Benchmark for TmNiSb (F-43m)

Volume
- calculated, DFT (PBE): 20.8 Å³/atom
- calculated, PET-OMat-S (machine-learned potential): 20.74 Å³/atom
- calculated, DFT (PBEsol): 20.44 Å³/atom
- calculated, r²SCAN+rVV10: 20.13 Å³/atom
- calculated, r2SCAN meta-GGA: 20.32 Å³/atom
- experiment: 20.26 Å³/atom (diffraction)

Lattice thermal conductivity at 300 K
- calculated, r2SCAN meta-GGA: 11 W/(m K)
- experiment: 4.4 W/(m K) (thermal conductivity, 295 K, measured total)

Lattice constant a
- calculated, DFT (PBEsol): 6.256 Å
- experiment: 6.241 Å (diffraction)

Band gap
- calculated, HISS: 0.00 eV
- calculated, r2SCAN meta-GGA: 0.00 eV
- calculated, WC: 0.00 eV
- calculated, DFT (PBE): 0.00 eV
- calculated, HSE06 hybrid DFT: 0.00 eV
- calculated, DFT (PBEsol): 0.00 eV
- experiment: 0.26 eV (polycrystal, 97% dense, Arrhenius fit of the intrinsic resistivity above 750 K)